{"compound": "Hf2GeSiO8", "space_group": "Pmmm", "method": "SevenNet-l3i5 (machine-learned potential)", "volume [Å³/atom]": 10.8}
{"compound": "W2Ti2Si3Ge", "space_group": "Pmm2", "method": "revPBE", "volume [Å³/atom]": 15.3}
{"compound": "TiVMoSi6", "space_group": "P2", "method": "r²SCAN", "energy of formation [eV/atom]": -0.47}
{"compound": "SnGe5Se2Te4", "space_group": "Cm", "system": "[001] axis strained uniaxially by -1%", "method": "GGA-PBE", "mean electron mass [m_e]": 0.28}
{"compound": "AgCoAsCl", "space_group": "R3m", "method": "GGA-PBE", "mean electron mass [m_e]": 0.53}
{"compound": "Zr3MoSe4Te4", "space_group": "P3m1", "system": "same cell size and shape as W3MoSe4Te4", "method": "rev-vdW-DF2", "remark": "doubtful", "density of states within about 0.4 eV of the Fermi level [states/eV per atom]": 0.600}
{"compound": "MgCdZn2S4", "space_group": "P3m1", "system": "[0001] axis strained uniaxially by -1%", "method": "PBEsol+D3(BJ)", "calculated smallest direct gap [eV]": 1.491}
{"compound": "Fe4STe3", "space_group": "I4mm", "system": "pressure: 3 GPa", "method": "PBE+D3(BJ)", "lattice constant a [Å]": 4.983, "lattice constant c [Å]": 11.82, "density [g/cm³]": 7.224, "mean distance to the nearest neighbour [Å]": 2.357, "shortest distance from Te to its first shell of neighbours [Å]": 2.538, "longest distance from Te to its first shell of neighbours [Å]": 2.547}
{"compound": "MoWS4", "space_group": "P-6m2", "system": "ε_biax = +2% in the (0001) plane", "method": "PBE+D3(BJ)", "energy relative to the unstrained cell [meV/atom]": 11.82, "mean in-plane stress, positive in tension [GPa]": 5.461}
{"compound": "MgZn2O3", "space_group": "P3m1", "experiment": "MgZn2O3 (alloy, P63mc): band gap = 3.99 eV (film, optical transmission)", "method": "WC", "calculated band gap [eV]": 1.19}
{"compound": "TiGeSi", "space_group": "F222", "system": "[001] axis strained uniaxially by +3%", "method": "GGA-PBE", "longest distance from Si to its first shell of neighbours [Å]": 2.843, "mean transverse strain [%]": -0.464}
{"compound": "wurtzite CdS", "space_group": "P63mc", "experiment": "band gap = 2.41 eV (wurtzite, 300 K)", "method": "PW91", "calculated band gap [eV]": 1.09}
{"compound": "SiGe", "space_group": "Cc", "system": "ε_biax = -3% in the (010) plane", "method": "GGA-PBEsol", "volume [Å³/atom]": 20.6}
{"compound": "CaGe2SiS5", "space_group": "Cm", "method": "rSCAN", "hole mass (harmonic mean over directions) [m_e]": 0.446}
{"compound": "SnSi7Ge8", "space_group": "Cm", "system": "ε_biax = +1.2% in the (100) plane", "method": "GFN1-xTB (tight binding)", "remark": "doubtful", "mean electron mass [m_e]": 0.35}
{"compound": "PtGe3Se3Te", "space_group": "P4/mmm", "method": "GGA-PBE", "remark": "doubtful: it includes the strain energy of another functional's geometry", "energy of formation [eV/atom]": -0.10}
{"compound": "Pb2BiTaO6", "space_group": "Pmm2", "method": "rev-vdW-DF2", "mean electron mass [m_e]": 0.54}
{"compound": "cubic Ti2C", "method": "GGA-PBE", "remark": "doubtful: it includes the strain energy of another functional's geometry", "energy of formation [eV/atom]": -0.71}
{"compound": "NiRhCo", "space_group": "P3m1", "method": "SevenNet-0 (machine-learned potential)", "elastic constant C44 [GPa]": 58.09, "highest zone-centre vibration of the computed cell [cm⁻¹]": 284.3, "Poisson's ratio (Hill average)": 0.364, "longitudinal speed of sound in a polycrystal [km/s]": 5.785, "transverse speed of sound in a polycrystal [km/s]": 2.677, "elastic Debye temperature [K]": 389.3}
{"compound": "Li2Zn3Te4", "space_group": "P-43m", "system": "+0.8% biaxial strain in the (111) plane", "method": "GLLB-SC", "calculated band gap [eV]": 2.16}
{"compound": "Mg2AsCl", "space_group": "R3m", "method": "HSE", "calculated band gap [eV]": 0.65}
{"compound": "Sn2GeSi5", "space_group": "Cm", "method": "PET-MAD-S 1.6 (machine-learned potential)", "volume [Å³/atom]": 23.8}
{"compound": "FeCoNi", "space_group": "P3m1", "experiment": "FeCoNi (alloy, Fm-3m): bulk modulus = 177 GPa (from single-crystal sound velocities)", "method": "MEAM (force field)", "bulk modulus [GPa]": 200}
{"compound": "AgCrS2", "space_group": "R3m", "system": "[0001] axis strained uniaxially by +2%", "experiment": "unstrained AgCrS2 (R3m): volume = 18.11 Å³/atom (diffraction)", "method": "PET-OMat-S (machine-learned potential)", "volume [Å³/atom]": 18.6}